Calculated properties

BEEF-vdW gives InPt2Zn [#25] a V/N of 17 A^3/atom. r2SCAN gives Si3Sn [#115] (+3% uniaxial strain along [100]) a V/N of 24 A^3/atom. PBEsol predicts that tetragonal strontium titanium trioxide (+1% uniaxial strain along [100]) has a V/N of 12 A^3/atom. Experiment gives unstrained SrTiO3 (I4/mcm) a volume of 11.84 Å³/atom (diffraction). HSE06+D3(BJ) predicts that O3-cobalt(IV) oxide has a V/N of 10 A^3/atom. In experiments on CoO2 (Cm), the volume is 10.12 Å³/atom (diffraction). SCAN gives CuInNi2 [#139] a V/N of 13 A^3/atom. LDA predicts that HgAlSBr [P3m1] has a V/N of 25 A^3/atom. HISS+SOC gives B2Ga5InP8 [#160] a V/N of 18 A^3/atom. optB88-vdW gives AlScZr2 [#139] a V/N of 21 A^3/atom.